DFT results

1. rhombohedral KNbO3 (R3m): MACE-MPA-0 (machine-learned potential) ΔH$_{f}$ -2.60 eV atom⁻¹ [observed: KNbO3 (orthorhombic perovskite, Amm2): formation enthalpy -1336 kJ/mol (powder, 298 K, oxide melt solution calorimetry with thermochemical cycle)]